When skutterudite Ir2Sn3S3 is calculated with HSE06, the calculated minimum vertical gap between the valence and conduction bands is 1.36 eV.
We ran HSE06 on SnGe2Si (I-42d) and found that its calculated minimum vertical gap between the valence and conduction bands is 1.05 eV.
We ran HSE06 on Sn4TiO10 (P-1, #2) and found that its calculated minimum vertical gap between the valence and conduction bands is 3.78 eV, its calculated electronic band gap Eg with SOC included is 3.79 eV, its mass density is 6.47 g/cm^3 and its signed distance to the hull of all other phases (positive above) is 25 meV/atom.
We ran HSE06 on TiCuTlS3 (Cmcm, #63) and found that its calculated minimum vertical gap between the valence and conduction bands is 0.55 eV.
When chalcopyrite AlAgS2 is calculated with r2SCAN, the calculated minimum vertical gap between the valence and conduction bands is 2.52 eV. In experiments on it, the band gap is 3.19 eV (the energy of the direct band-edge exciton, at 300 K, by thermoreflectance spectroscopy, on a single crystal).
When CdInON (Pca21) is calculated with HSE06, the calculated minimum vertical gap between the valence and conduction bands is 0.70 eV, the mass density is 6.72 g/cm^3 and the signed distance to the hull of all other phases (positive above) is 208 meV/atom.
We ran r2SCAN on V2Cu2O7 (Fdd2, #43) and found that its calculated minimum vertical gap between the valence and conduction bands is 1.43 eV.
We ran HSE06 on Al4SrO7 (C2/c, #15) and found that its calculated minimum vertical gap between the valence and conduction bands is 5.59 eV and its calculated electronic band gap Eg with SOC included is 5.59 eV. Measurements on Al4SrO7 (C2/c) find an optical gap of 5.11 eV (powder, doped with 15% Dy3+, combustion synthesis, UV absorption).